DFT results

At the r2SCAN0 level, yttrium nickel borocarbide (I4/mmm, #139) shows a total magnetic moment per atom of 0.0 μ_B/atom. At the PBE0 level, Sn3Y5 (P63/mcm, #193) shows a total magnetic moment per atom of 0.0 μ_B/atom. At the optB88-vdW level, 1T-NiTe2 (P-3m1) shows a total magnetic moment per atom of 0.0 μ_B/atom. At the PBE+D3 level, hcp yttrium (P63/mmc, #194) shows a total magnetic moment per atom of 0.0 μ_B/atom. According to optB86b-vdW, monoclinic cupric oxide (C2/c, #15) has a total magnetic moment per atom of 0.0 μ_B/atom. When GdSi (Pnma) is measured, the saturation moment per atom is 3.65 μB (single crystal, in a saturating field, 4.2 K, pulsed-field magnetization up to 40 T). At the DFT (LDA) level, gadolinium monosilicide (Pnma, #62) (remark: in its own antiferromagnetic order) shows a total magnetic moment per atom of 0.0 μ_B/atom. Experiment gives GeMnRh2 (Fm-3m) a saturation moment per atom of 1.07 μB (L21, spontaneous magnetisation at 4.2 or 5 K). According to r2SCANh, full-Heusler GeMnRh2 has a total magnetic moment per atom of 1.3 μ_B/atom. At the SCAN level, As2Na2OTi2 (I4/mmm, #139) (remark: in its own antiferromagnetic order) shows a total magnetic moment per atom of 0.0 μ_B/atom.